DFT results

Calculations on a Ru_Ag center in 2H delafossite silver aluminium oxide (1 in 8) with DFT (r2SCAN) yield an a of 2.876 angstrom, a unit-cell edge length c of 12.26 angstrom, a mean dopant-site bond length (CN = 2) of 2.026 angstrom and a ΔV/V (per-atom volumes) of -0.255 %. With DFT (r2SCAN), we obtain for IrSn4 in P4/nbm an a of 6.384 angstrom, a unit-cell edge length c of 5.700 angstrom, a crystal density of 9.535 g/cm3, a mean nearest-neighbour (NN) spacing of 2.767 angstrom and a Sn–neighbour distance averaged over the 2 closest atoms of 2.767 angstrom. With DFT (r2SCAN), we obtain for Mo substituting for W in NbW3CN3 in P-6m2 (1 in 9) an a of 5.801 angstrom, a unit-cell edge length c of 2.846 angstrom, a mean dopant-site bond length (CN = 6) of 2.211 angstrom and a ΔV/V (per-atom volumes) of -0.058 %. With DFT (r2SCAN), we obtain for a Ni_Ga center in chalcopyrite CGSe (1 in 10) an a of 5.589 angstrom, a unit-cell edge length c of 11.09 angstrom, a mean dopant-site bond length (CN = 4) of 2.358 angstrom and a ΔV/V (per-atom volumes) of -0.758 %. Calculations on Mg3La4Ge in P4/mmm with DFT (r2SCAN) yield an a of 3.988 angstrom, a unit-cell edge length c of 15.13 angstrom, a crystal density of 4.837 g/cm3, a mean nearest-neighbour (NN) spacing of 3.305 angstrom and a Mg–neighbour distance averaged over the 8 closest atoms of 3.465 angstrom. Calculations on Pb2RuBiO6 in P2_1/c, no. 14 with hybrid DFT (HSE06) (remark: not the ground state) yield an a of 5.637 angstrom, a lattice parameter b of 6.160 angstrom, a unit-cell edge length c of 10.09 angstrom, a crystal density of 9.379 g/cm3, a mean nearest-neighbour (NN) spacing of 2.099 angstrom and an angle β between the conventional lattice vectors a and c of 124.0 °. Calculations on HPN2 in P2_12_12_1, no. 19 with DFT (PBEsol) yield an a of 4.661 angstrom, a lattice parameter b of 4.703 angstrom, a unit-cell edge length c of 7.033 angstrom, a crystal density of 2.585 g/cm3, a mean nearest-neighbour (NN) spacing of 1.320 angstrom and a minimum atomic pair distance r_min of 1.039 angstrom. Measurements on it find a = 4.655, b = 4.659, c = 7.056 Å (synchrotron and neutron powder diffraction, on the paper's own axes). Calculations on a C_O center (5-fold site) in yttrium monoaluminate perovskite (1 in 24) with hybrid DFT (HSE06) yield an a of 5.368 angstrom, a lattice parameter b of 7.371 angstrom, a unit-cell edge length c of 5.194 angstrom, a mean dopant-site bond length (CN = 2) of 1.997 angstrom and a ΔV/V (per-atom volumes) of 1.443 %.